DFT results

crystal; symmetry; case; theory; remark; result; observed
La2Sn2O7; Fd-3m; Si substituting for Sn, 1 in 8; hybrid DFT (HSE06); -; "calculated widest gap near the Fermi level 4.435 eV; calculated gap between filled and empty levels 4.435 eV"; undoped La2Sn2O7 (cubic, Fd-3m): optical gap 3.93 eV (hydrothermal powder, 13 nm crystallites, from absorption edge, UV-vis diffuse reflectance)
BaSc₂Se₄O₁₂; P1̄; neutral interstitial Sc (Scᵢ), periodic cell with 38 atoms; hybrid DFT (HSE06); doubtful; calculated widest gap near the Fermi level 1.331 eV; -
MgSiO₃ post-perovskite; Cmcm; Pd atom occupying a Mg lattice site (Pd_{Mg}), 1/12 substitution; DFT (PBEsol); doubtful; calculated widest gap near the Fermi level 2.236 eV; undoped MgSiO3 (enstatite, Pbca): band gap 8.8 eV (300 K, normal-incidence specular reflectance)
α-Al₂O₃; -; -; M05-2X; -; "calculated widest gap near the Fermi level 11.99 eV; calculated gap between filled and empty levels 11.99 eV"; band gap 8.8 eV (α (sapphire))
In₃GaP₄; R3m; Pb atom occupying an In lattice site (Pb_{In}) (site 2 of 6), 1/18 substitution; hybrid DFT (HSE06); -; "calculated widest gap near the Fermi level 0.743 eV; calculated gap between filled and empty levels 0.000 eV"; In0.75Ga0.25P (P63mc): band gap 1.6 eV (nanostructure, 10 K, photoluminescence assigned to band-to-band emission)
Ba3As2O8; R-3m; -; PBE0-1/3; -; "calculated widest gap near the Fermi level 7.801 eV; calculated gap between filled and empty levels 7.801 eV"; -
Ca₃Al₂P₄; C2/c; -; DFT (PBEsol); -; "calculated widest gap near the Fermi level 1.102 eV; calculated gap between filled and empty levels 1.102 eV"; -
Li6Nb2O7; P-1; -; mBJ; -; "calculated widest gap near the Fermi level 2.396 eV; calculated gap between filled and empty levels 1.174 eV"; -
Rb3NiO2; P42/mnm; Rh substituting for Ni, 1 in 4; hybrid DFT (HSE06); -; "calculated widest gap near the Fermi level 2.492 eV; calculated gap between filled and empty levels 2.492 eV"; -
Cd₂ZnSe₃; Imm2; Ga atom occupying a Cd lattice site (Ga_{Cd}), 1/10 substitution; hybrid DFT (HSE06); -; "calculated widest gap near the Fermi level 1.474 eV; calculated gap between filled and empty levels 0.000 eV"; undoped Cd2ZnSe3 (alloy, P63mc): band gap 1.99 eV (295 K, photoluminescence)
MgBi₂Te₄; R3̄m; neutral Bi vacancy (V_{Bi}), periodic cell with 28 atoms; DSH; -; "calculated widest gap near the Fermi level 1.038 eV; calculated gap between filled and empty levels 0.000 eV; largest spin moment on one atom 0.341 μB"; -
InGa₂N₃; Pmn2₁; Pb atom occupying an In lattice site (Pb_{In}), 1/4 substitution; DFT (r2SCAN); -; "calculated widest gap near the Fermi level 0.370 eV; calculated gap between filled and empty levels 0.000 eV"; -
SrNi₂V₂O₈; R3̄; S atom occupying an O lattice site (S_{O}) (4-fold site), 1/32 substitution; DFT (r2SCAN); -; "calculated widest gap near the Fermi level 2.245 eV; calculated gap between filled and empty levels 2.245 eV"; -
RuFeP₄; P2/m; -; DFT (PBEsol); -; "calculated widest gap near the Fermi level 0.242 eV; calculated gap between filled and empty levels 0.242 eV"; -
wurtzite CdTe; P6₃mc; Zn atom occupying a Cd lattice site (Zn_{Cd}), 1/18 substitution; N12; -; "calculated widest gap near the Fermi level 0.649 eV; calculated gap between filled and empty levels 0.649 eV"; CdTe (P63mc): band gap 1.47 eV (film, UV-Vis absorption)
argutite (GeO₂); -; Pt atom occupying a Ge lattice site (Pt_{Ge}), 1/8 substitution; HISS; -; "calculated widest gap near the Fermi level 5.035 eV; calculated gap between filled and empty levels 5.035 eV"; undoped GeO2 (rutile, P42/mnm): band gap 4.68 eV
RbNbAsO₅Cl; P4/nmm; Ta atom occupying a Nb lattice site (Ta_{Nb}), 1/4 substitution; hybrid DFT (HSE06); -; "calculated widest gap near the Fermi level 4.937 eV; calculated gap between filled and empty levels 4.937 eV"; -
InGa₇N₈; Pm; -; B3LYP; -; "calculated widest gap near the Fermi level 2.985 eV; calculated gap between filled and empty levels 2.985 eV"; -
Cd₂Sn₃ZnO₆; Cm; neutral O vacancy (V_{O}) (next to 1 Cd, 2 Sn and 1 Zn), periodic cell with 24 atoms; HSE06+D3(BJ); -; "calculated widest gap near the Fermi level 1.512 eV; calculated gap between filled and empty levels 1.512 eV"; -
SrSnO₃; Imma; Sc atom occupying a Sn lattice site (Sc_{Sn}), 1/6 substitution; hybrid DFT (HSE06); -; "calculated widest gap near the Fermi level 4.201 eV; calculated gap between filled and empty levels 0.000 eV"; undoped SrSnO3 (Pnma): band gap 3.88 eV (powder, optical absorption edge)
Mg3WO6; R-3; -; DD-RSH-CAM; -; "calculated widest gap near the Fermi level 6.357 eV; calculated gap between filled and empty levels 6.357 eV"; -
In2Al4As3Sb3; P3m1; -; r2SCAN0; -; "calculated widest gap near the Fermi level 1.286 eV; calculated gap between filled and empty levels 1.286 eV"; -
W2MoTe6; P3m1; neutral Te vacancy (site 1 of 6), 36-atom cell; hybrid DFT (HSE06); -; "calculated widest gap near the Fermi level 0.588 eV; calculated gap between filled and empty levels 0.588 eV"; -
CaAl₂SiO₆; Cc; Ge atom occupying an Al lattice site (Ge_{Al}) (4-fold site), 1/8 substitution; hybrid DFT (HSE06); -; "calculated widest gap near the Fermi level 3.449 eV; calculated gap between filled and empty levels 1.903 eV; net spin moment of the cell 1 μB; largest spin moment on one atom 0.160 μB"; -